First-principles data

When a neutral Hf vacancy (V_Hf) (site 1 of 2) in Hf3ZrO8 (space group #38) (24-atom simulation cell) is calculated with DFT (PBEsol) (remark: doubtful), the largest on-site spin moment is 0.632 μB.
We ran DFT (PBE) on Ga substituting for Zn (Ga_Zn) (site 2 of 2) in MgZn3O4 (space group #38) (1/12 substitution) and found that its calculated maximum bandgap in the neighbourhood of the Fermi energy is 1.268 eV and its calculated ε(lowest unoccupied) − ε(highest occupied) is 0.000 eV. When MgZn3O4 (alloy, P63mc) is measured, the band gap is 3.83 eV (film, optical absorption).
When In substituting for Ge (5-fold site) in LaIrGe3 (space group I4mm) (1 in 15) is calculated with DFT (PBE), the density of states within about 0.4 eV of the Fermi energy is 0.341 states/eV per atom.
We ran r²SCAN+rVV10 on SnMgSTe (space group #160) and found that its calculated maximum bandgap in the neighbourhood of the Fermi energy is 0.244 eV and its calculated ε(lowest unoccupied) − ε(highest occupied) is 0.244 eV.
When MgNi2O4 (space group #88) is calculated with DFT (PBE), the a-axis lattice constant is 5.919 angstrom and the lattice constant c is 8.157 angstrom.
We ran DFT (PBEsol) on a neutral Te vacancy (V_Te) (next to 2 Li, 3 Ta and 7 Te) in LiAgTa2Te6 (space group #12) (30-atom simulation cell) and found that its density of states within about 0.4 eV of the Fermi energy is 0.305 states/eV per atom.
When GaAl3Sb2As2 (space group #38) is calculated with r²SCAN+D3(BJ) (remark: doubtful: it includes the strain energy of another functional's geometry), the E_f is -0.4 eV/atom.
When the CaSrO4 (100) surface (space group #97) (film thickness 9.7 Å) is calculated with PBE0@PBE, the calculated smallest valence-to-conduction band gap at the same k-point is 4.780 eV.
When In3GaSb2P2 (space group Amm2) is calculated with DFT (PBEsol), the isotropic shear modulus μ (Hill approximation) is 26.49 GPa, the E_Hill is 68.36 GPa, the Γ-point frequency of the computational cell's topmost phonon branch is 300.7 cm-1, the enthalpy of mixing ΔH_mix from the Amm2 end members In3GaSb4 and In3GaP4 is 54.59 meV per atom, the ν_VRH is 0.291 and the empirically estimated Vickers hardness is 3.999 GPa.
When Cl substituting for O (Cl_O) (site 6 of 8) in HfTiV2O8 (space group #6) (12.5% Cl doping) is calculated with DFT (PBEsol), the a-axis lattice constant is 5.843 angstrom, the lattice constant b is 3.643 angstrom, the lattice constant c is 9.761 angstrom, the average nearest-neighbor distance at the 2-coordinate dopant site is 2.347 angstrom and the atomic volume change ΔΩ/Ω0 is 4.151 %.
When a sheet of Hg2GeO4 (space group Fddd) (1 layer) is calculated with optB88-vdW, the E_vac − E_CBM is 4.1 eV.
When zinc-blende AlP (space group F-43m) is calculated with DFT (PBEsol), the harmonic mean of the directional hole effective masses is 0.340 mₑ, the isotropic shear modulus μ (Hill approximation) is 45.83 GPa, the E_Hill is 117.0 GPa, the elastic modulus C11 is 128.2 GPa, the elastic modulus C12 is 66.44 GPa and the elastic modulus C44 is 59.72 GPa.
We ran DFT-LDA on the NbNi2Al (110) surface (space group #225) (film thickness 8.4 Å) and found that its density of states within about 0.2 eV of the Fermi energy is 0.810 states/eV per atom.
We ran optB88-vdW on the (11-20) surface of MgZnPI (space group P3m1) (4.3 Å film) (remark: doubtful: it includes the strain energy of another functional's geometry) and found that its surface energy is 0.4 J/m².
When a thin (10-10)-oriented layer of AlAs (t ≈ 14 Å, outermost As atoms replaced with P) is calculated with DFT-LDA, the average nearest-neighbor distance is 2.378 angstrom, the distance between the outermost atomic planes is 11.62 angstrom and the separation between a replacement atom and the closest atom in the rest of the thin film is 2.248 angstrom.
We ran PET-OMAD-S (machine-learned potential) on SnSi4Ge5 (space group Cm) and found that its mean atomic volume is 22 A^3/atom.